Simulation summary

As measured, AlN (wurtzite, P63mc) has a band gap of 6.02 eV (298 K). DFT-LDA predicts that AlN (space group P6$_3$/mmc) has a calculated energy gap of 1.91 eV.
When ZnTe (P63mc) is measured, the band gap is 2.3 eV (nanostructure, micro-photoluminescence of single nanowires at room temperature). DFT (PBEsol) predicts that wurtzite ZnTe (uniaxial strain ∥ [0001]: -1%) has a calculated energy gap of 1.35 eV.
HSE06 hybrid DFT predicts that Pb$_4$Sb$_2$S$_5$Te$_2$ (space group R$\bar{3}$m) has a calculated energy gap of 0.64 eV.
In experiments on HfS1.6Se0.4 (alloy, P-3m1), the band gap is 1.73 eV (300 K, optical absorption edge). DFT (PBEsol) predicts that Hf5S8Se2 (space group P-3m1) has a calculated energy gap of 0.42 eV.
DFT-LDA gives Ga$_2$InP$_3$ (space group Imm2) a calculated energy gap of 1.27 eV.
HSE06 hybrid DFT predicts that B1 YAs has a calculated energy gap of 0.00 eV.
r2SCAN meta-GGA gives TiMgS$_3$ (space group P4mm) a calculated energy gap of 1.19 eV.
GW (G0W0@PBE) predicts that Cu2InAlO4 (space group P2/m) has a calculated energy gap of 2.08 eV.
DFT (PBE) gives Zr$_2$HfPb$_3$O$_9$ (space group P4/mmm) a calculated energy gap of 2.35 eV.
TPSS gives B$_2$NP (space group P3m1) a calculated energy gap of 0.55 eV.
In the lab, Ba0.5Sr0.5TiO3 (alloy, Pm-3m) shows an optical gap of 3.96 eV (film). DFT (PBE) gives ordered Ba$_{0.5}$Sr$_{0.5}$TiO$_3$ (space group Fm$\bar{3}$m) ((001)-plane biaxial strain: +0.75%) a calculated energy gap of 1.74 eV.
DFT (PBE) gives CoRu$_7$ (space group Cmmm) (with the lattice vectors of Fe$_7$Co) a calculated energy gap of 0.00 eV.
PBE0@PBE gives CsICl$_2$ (space group R$\bar{3}$m) a calculated energy gap of 4.06 eV.
GW (G0W0@PBEsol) predicts that Be$_2$CaAs$_2$ (space group P$\bar{3}$m1) (uniaxial strain ∥ [0001]: +1%) has a calculated energy gap of 1.41 eV.
r2SCANh gives ordered Zn$_{0.5}$Cd$_{0.5}$CuF$_4$ (space group Cmme) a calculated energy gap of 3.72 eV.
HSE06@PBE predicts that PbSiC2 (space group P-4m2) has a calculated energy gap of 1.66 eV.
LAK predicts that ordered In$_{0.75}$Ga$_{0.25}$Te (space group I422) (uniaxial strain ∥ [001]: -2.4%) (remark: doubtful: so small a gap may close between the k-points) has a calculated energy gap of 0.06 eV.
HSEsol predicts that Sn3Bi2 (space group Pn-3m) has a calculated energy gap of 0.00 eV.
revPBE predicts that NiPt$_2$Fe (space group P4/mmm) (+2% strain along [001], no Poisson relaxation) has a calculated energy gap of 0.00 eV.
In the lab, CdSiAs2 (I-42d) shows a band gap of 1.55 eV (chalcopyrite, at Γ). HSE06 hybrid DFT gives chalcopyrite CdSiAs$_2$ (space group I$\bar{4}$2d) a calculated energy gap of 1.49 eV.
WC gives HfWO$_4$ (space group Cmmm) ((001)-plane biaxial strain: +1.2%) a calculated energy gap of 0.00 eV.
SCAN predicts that ordered In$_{0.5}$Sc$_{0.5}$N (space group P3m1) has a calculated energy gap of 1.75 eV.
WC gives Sr2SnS4 (space group Ama2) (-1.2% biaxial strain in the (010) plane) a calculated energy gap of 2.49 eV.
WC predicts that PbCd2SSe2 (space group P-3m1) (remark: doubtful: the gap is so narrow that the bands may be crossed or inverted) has a calculated energy gap of 0.14 eV.
DFT (PBE) gives Hg2SSe (space group P3m1) (-2.25% biaxial strain in the (0001) plane) a calculated energy gap of 0.00 eV.
MS2 predicts that Ga$_3$PAsSb (space group P3m1) has a calculated energy gap of 0.00 eV.
optB86b-vdW predicts that NiSi$_2$ (space group I4/mcm) has a calculated energy gap of 0.00 eV.
Measurements on unstrained CsI (Pm-3m) find a band gap of 6.4 eV. GW (G0W0@PBE) predicts that B1 CsI ((001)-plane biaxial strain: +1.5%) has a calculated energy gap of 5.92 eV.
DFT (PBEsol) gives LaCd$_4$Ba (space group F$\bar{4}$3m) (uniaxial strain ∥ [001]: -1.5%) a calculated energy gap of 0.00 eV.
PBE0 gives AlYO$_3$ (space group R32) (with the lattice vectors of ScAlO$_3$) a calculated energy gap of 7.41 eV.
HSE06@PBE predicts that ordered Sn$_{0.25}$Ge$_{0.25}$Si$_{0.5}$O$_2$ (space group C2) (uniaxial strain ∥ [100]: -1.6%) has a calculated energy gap of 5.34 eV.
HSE06@PBE gives ordered GaSe$_{0.625}$S$_{0.375}$ (space group Pm) a calculated energy gap of 1.87 eV.